Calculated properties

r2SCAN predicts that the CuNa<sub>2</sub>O<sub>2</sub>(103) surface (space group Immm) has a surface formation energy of 0.49 J/m².
When CdAg2GeS4 (orthorhombic) is measured, the band gap is 2.32 eV. When CdAg2GeS4 (Pna21) is measured, the band gap is 2.32 eV (UV/vis/NIR diffuse reflectance). HSE06 gives CdAg<sub>2</sub>GeS<sub>4</sub> (space group I-4) a calculated smallest valence-to-conduction band separation at the same k-point of 1.94 eV and a calculated band gap with SOC of 1.93 eV.